First-principles data

At the PBEsol level, GaB3P4 (P-43m) (P-42m order) shows a cell volume per atom of 13.5 A^3/atom.
According to r²SCAN, simple cubic Sn has a cell volume per atom of 28.6 A^3/atom. Experimentally, Sn (I41/amd) has a volume of 27.06 Å³/atom (298 K, diffraction).
At the PBEsol level, Cs2NaAlCl6 (Fm-3m) shows a cell volume per atom of 26.6 A^3/atom.
According to PET-OMat-S (machine-learned potential), CoBC (P-6m2) has a cell volume per atom of 7.7 A^3/atom.
According to PET-OMat-S (machine-learned potential), NbWMo2 (Cmm2) ([100] axis strained uniaxially by +3%) has a cell volume per atom of 16.7 A^3/atom.
At the PBE level, LaAl2Zn2 (P-3m1) shows a cell volume per atom of 22.9 A^3/atom. When LaAl2Zn2 (I4/mmm) is measured, the volume is 20.29 Å³/atom (diffraction).
According to SevenNet-l3i5 (machine-learned potential), MnP-type FeP (+3% (010) biaxial strain) has a cell volume per atom of 11.4 A^3/atom. In the lab, unstrained FeP (Pnma) shows a volume of 11.80 Å³/atom (diffraction).
According to PET-OMat-S (machine-learned potential), alpha-Si3N4 ([11-20] axis strained uniaxially by -0.8%) has a cell volume per atom of 10.6 A^3/atom. In the lab, unstrained Si3N4 (P31c) shows a volume of 10.49 Å³/atom (diffraction).